Simulation summary

According to B3LYP, orthorhombic yttrium orthoferrite (remark: without LO-TO splitting) has a highest Γ-point phonon frequency of 635 cm^-1.
According to optB86b-vdW, spinel tricobalt tetroxide (remark: without LO-TO splitting) has a highest Γ-point phonon frequency of 632 cm^-1. As measured, it has a highest zone-centre phonon of 691 cm⁻¹ (normal cubic spinel, Raman).
At the PBEsol, harmonic, on the crystal relaxed again in that level, cubic cesium silver bismuth bromide (remark: without LO-TO splitting) shows a highest Γ-point phonon frequency of 175 cm^-1. In experiments on it, the highest zone-centre phonon is 175 cm⁻¹ (single crystal, Raman spectroscopy at 532 nm).
At the optB86b-vdW level, SbSeI (antimony selenoiodide) (No. 62) (remark: without LO-TO splitting) shows a highest Γ-point phonon frequency of 203 cm^-1. Measurements on SbSeI (Pnma) find a highest zone-centre phonon of 206 cm⁻¹ (film, Raman scattering).
At the AM05 level, rock-salt niobium monocarbide (remark: without LO-TO splitting) shows a highest Γ-point phonon frequency of 545 cm^-1. In the lab, NbC (Fm-3m) shows a zone-centre TO phonon of 17 THz (zone-centre optical mode, TO and LO not distinguished).
At the PET-OMAD, harmonic, on a structure that the potential relaxed and DFT didn't level, Li$_{2}$GeO$_{3}$ (lithium metagermanate) (No. 36) (remark: without LO-TO splitting) shows a highest Γ-point phonon frequency of 781 cm^-1.
At the revPBE level, Ag$_{2}$WO$_{4}$ (silver(I) tungstate) (No. 34) (remark: without LO-TO splitting) shows a highest Γ-point phonon frequency of 864 cm^-1. In the lab, Ag2WO4 (Fd-3m) shows a highest zone-centre phonon of 912 cm⁻¹ (powder, micro-Raman).
According to revTPSS, BaMnO$_{3}$ (barium manganite) (No. 186) (remark: without LO-TO splitting) has a highest Γ-point phonon frequency of 660 cm^-1. As measured, it has a highest zone-centre phonon of 660 cm⁻¹ (single crystal, 295 K, Raman).
According to AM05, xenotime terbium phosphate (remark: without LO-TO splitting) has a highest Γ-point phonon frequency of 1037 cm^-1. When it is measured, the highest zone-centre phonon is 1048 cm⁻¹ (295 K, micro-Raman).
According to DFT-PBE, CdTe (cadmium telluride) (remark: without LO-TO splitting) has a highest Γ-point phonon frequency of 130 cm^-1. In the lab, it shows a highest zone-centre phonon of 141 cm⁻¹ (Raman scattering).
At the DFT-PBE level, SiP2O7 (Pa-3) (remark: without LO-TO splitting) shows a highest Γ-point phonon frequency of 1305 cm^-1. As measured, SiP2O7 (Pa-3) has a highest zone-centre phonon of 1234 cm⁻¹ (cubic, polycrystal, Ag mode, Raman spectroscopy).
At the PBE+D3 level, gamma-CuI (F-43m) (remark: without LO-TO splitting) shows a highest Γ-point phonon frequency of 143 cm^-1. When it is measured, the highest zone-centre phonon is 133 cm⁻¹ (single crystal, 80 K, Raman).